CsNi3HgS2 in R-3m, #166 was studied in PBEsol, where its electrical resistivity of a square nanowire 8 nm wide at 300 K equals 12.4 μΩ cm.

Pt3Al in I4/mcm, #140 was studied in r2SCAN, where its heat of formation equals -0.73 eV per atom. In experiments on Pt3Al (P4/mbm), the formation enthalpy is -0.7255 eV/atom (quoted from the de Boer 1988 and Pretorius 1991 compilations).

MgPtF6 in R-3, #148 was studied in HSE06, where its calculated min. direct gap equals 4.73 eV.

RbTlS in P3m1, #156 was studied in vdW-DF-cx, where its calculated electronic band gap equals 1.57 eV.

Within r²SCAN+rVV10, averaged at 300 K, infinite-layer SrFeO2 is found to have a mean hole effective mass mh* of 0.81 mₑ.

Within r²SCAN+rVV10, Tl3SbS3 in R3m, #160 (remark: without LO-TO splitting) is found to have an ω_max(Γ) of 322 cm-1. Experimentally, Tl3SbS3 (R3m) has a highest zone-centre phonon of 326 cm⁻¹ (powder, 77 K, infrared absorption).

LiLaBe4C4 in P4/mmm, #123 was studied in r2SCAN, where its mass per unit volume equals 4.23 g/cm³, its E_compound − E_competing phases equals 163 meV atom⁻¹, its atomization energy per atom equals 5.22 eV per atom and its density of states at the Fermi level equals 0.26 per eV per atom.

Within r2SCAN, SrBe3P3 in Pm-3n, #223 is found to have a mass per unit volume of 2.98 g/cm³, an E_compound − E_competing phases of 88 meV atom⁻¹ and a density of states at the Fermi level of 0.13 per eV per atom.